According to r²SCAN, AlB2-type VB2 [P6/mmm] has a volume per atom of 7.8 Å³ per atom. When it is measured, the volume is 7.93 Å³/atom (295 K, diffraction).
According to LDA+SOC, a neutral Sn vacancy (next to 1 Se and 5 Te) in Pb3Sn3SeTe5 [P2/m] (24-atom cell, from the pure elements) (remark: doubtful: it includes the strain energy of another functional's geometry) has a defect formation energy of 1.19 eV.
According to r²SCAN, a chlorine atom occupying an oxygen lattice site (5-fold site) in TiLaNO2 [I2_12_12_1] (Cl doping level: 12.5%) has a theoretical largest energy gap near the Fermi level of 1.640 eV and a theoretical occupied-unoccupied gap of 0.000 eV.
According to r²SCAN, InCu2Y2 [C2/m] has an a of 4.197 Å, a unit-cell parameter b of 13.97 Å, a unit-cell parameter c of 3.644 Å, a ρ_calc of 6.522 g/cm³, an average nearest-neighbor distance of 2.737 Å and an average distance between In and its 2 nearest neighbours of 2.819 Å.
According to MS1, Al substituting for Si (9-fold site) in Zr5Si3 [Fmmm] (1 in 12) (remark: doubtful: it includes the strain energy of another functional's geometry) has a substitution energy E_sub of 1.21 eV.
According to AM05, alpha-dimagnesium tricarbide has a formation enthalpy of 0.21 eV/atom. Measurements on it find a formation enthalpy of 79.5 kJ/mol, or 0.165 eV/atom (298 K).
According to r²SCAN, a palladium atom occupying a platinum lattice site in ZnPt2RhO6 [Cmmm] (sublattice concentration 1/6) (remark: doubtful: the k-mesh, or the interpolation on it, may be too coarse) has a total spin moment per cell of 1.366 μB and a largest on-site spin moment of 0.450 μB.
According to r²SCAN, a (10-10) slab of Cu4ZrMg3 [R-3m] (6.4 Å thick film) has an average DOS within approximately ±0.2 eV of the Fermi level of 0.503 states/eV per atom.